Ag2CuAl2 in I4/mmm | HSE06 | D(E) averaged from about 0.2 eV below to about 0.2 eV above EF 0.288 states/eV per atom | C11 75.54 GPa | C12 122.2 GPa | C13 77.54 GPa | C33 166.5 GPa | C44 62.32 GPa
Ba3As2P in P-62m, No. 189 | PET-OMat-S+D3(BJ) (machine-learned potential) (remark: without LO-TO splitting) | maximum zone-center phonon frequency (no LO-TO splitting) 409 cm^-1
Rb2Zn2PAs in P3m1, No. 156 | PET-MAD-S 1.6 (machine-learned potential) | mean atomic volume 29 A^3/atom
full-Heusler MnCo2Ge, +1% (111) biaxial strain | HSE06 | calculated electronic band gap 0.0 eV; vs lab value: unstrained MnCo2Ge (L21 Heusler, Fm-3m): band gap = 0 eV (metallic, no gap)
Rb2Ag2HfSe4 in C222, No. 21 | revTPSS | electron effective mass m* 0.33 m_e
LaInTeSe in Pm, No. 6 | HSE06 | ΔHf -1.4 eV per atom
FePd3Ag in Cmcm, No. 63 | PBEsol | D(E) averaged from about 0.2 eV below to about 0.2 eV above EF 0.618 states/eV per atom | spin polarisation near the Fermi level -49.98 % | Voigt–Reuss–Hill shear modulus 61.74 GPa | Young's modulus (Voigt–Reuss–Hill average) 166.3 GPa | largest local magnetic moment (spin contribution) 3.309 μ_B | Poisson's ratio (Hill) 0.346
MgZnO2 in P3m1, +1.5% uniaxial strain along [11-20] | r2SCAN | electron effective mass m* 0.28 m_e
AuIn in Pnma, No. 62 | PBEsol+D3(BJ) | D(E) averaged from about 0.2 eV below to about 0.2 eV above EF 0.279 states/eV per atom
Ba2Mg4Cu2ZnCd in P4mm | PBEsol | mean atomic volume 25 A^3/atom
Co4Pd4PtNi4 in I4/m, No. 87 | BEEF-vdW | net magnetization 0.9 μ_B/atom
Hg2Zn3Te5 in R3m, No. 160 | r2SCAN | direction-averaged hole mass mh (harmonic mean) 0.130 m_e
neptunium in P4/nmm, No. 129, +1% (001) biaxial strain | r2SCAN | D(E) averaged from about 0.2 eV below to about 0.2 eV above EF 1.981 states/eV per atom | mean Fermi velocity ⟨vF⟩ 2.205 10⁵ m/s | strain energy 6.432 meV atom⁻¹ | ⟨σ∥⟩ (tension positive) 5.225 GPa
CdZn7S5Se3 in P3m1, No. 156 | Stillinger-Weber (force field) | Voigt–Reuss–Hill shear modulus 34.50 GPa | Young's modulus (Voigt–Reuss–Hill average) 90.48 GPa | C11 121.8 GPa | C12 56.32 GPa | C13 55.30 GPa | C33 143.4 GPa
SrMg3PbN4 in Cm, No. 8 | r2SCAN | mean Pb-site bond distance (CN = 4) 2.191 Å
CaMnCl6 in R-3, No. 148 | LDA | Voigt–Reuss–Hill shear modulus 16.81 GPa | Young's modulus (Voigt–Reuss–Hill average) 44.53 GPa | C11 66.15 GPa | C12 27.34 GPa | C13 31.64 GPa | C33 67.08 GPa
NbW2S6 in Cm, No. 8 | optB88-vdW | calculated electronic band gap 0.0 eV
yttrium niobate in P-4m2, No. 115 | PBEsol (remark: doubtful) | electron effective mass m* 0.60 m_e
Al7As3P4 in R3m, No. 160 | SevenNet-l3i5 (machine-learned potential) | mean atomic volume 22 A^3/atom
Pd2In3 in P-3m1, No. 164, -2.4% (0001) biaxial strain | r2SCAN | calculated electronic band gap 0.0 eV
Pb7SnSe8 in Fm-3m | PBEsol | mean atomic volume 28 A^3/atom
Mg4CdSnS6 in P2/m, on the lattice of Mg4CdZnS6 | PBEsol | electron effective mass m* 0.31 m_e
Fe8InGaAl6 in Fmmm, No. 69, ferromagnetic order | r2SCAN | net magnetization 0.9 μ_B/atom
FeN3O3Br in P6_3mc, No. 186 | HISS (remark: doubtful) | direction-averaged hole mass mh (harmonic mean) 4.615 m_e
CuLaPd in P-62m | PBEsol | ΔHf -0.5 eV per atom
Mg4ZrTiFe2Rh8 in I4/mmm, No. 139 | PBEsol | theoretical density 8.434 g/cm3 | mean nearest-neighbour distance 2.631 Å | a-axis lattice constant 6.125 Å | c 12.29 Å | mean Ti-site bond distance (CN = 8) 2.643 Å
Zr3SSe3Te2 in Cm, No. 8 | MACE-MPA-0 (machine-learned potential) (remark: doubtful: it includes the strain energy of another functional's geometry) | ΔHf -1.2 eV per atom
IrTi4Al5 in P4/mmm | HSE06 | ΔHf -0.6 eV per atom
Sr2MnNbO6 in Fm-3m, No. 225, initial symmetry I4/mmm | PBEsol | net magnetization 0.2 μ_B/atom
Cr5W4 in P-3m1, No. 164 | PBEsol | a-axis lattice constant 4.217 Å | c 7.737 Å | theoretical density 13.87 g/cm3 | mean nearest-neighbour distance 2.548 Å
Cd3BeS2Te2 in Pm, No. 6, -0.75% (001) biaxial strain | LC-ωPBE | calculated smallest direct gap 6.103 eV
Rb2MgIBr3 in Immm | PET-MAD-S 1.6+D3(BJ) (machine-learned potential) (remark: without LO-TO splitting) | maximum zone-center phonon frequency (no LO-TO splitting) 212 cm^-1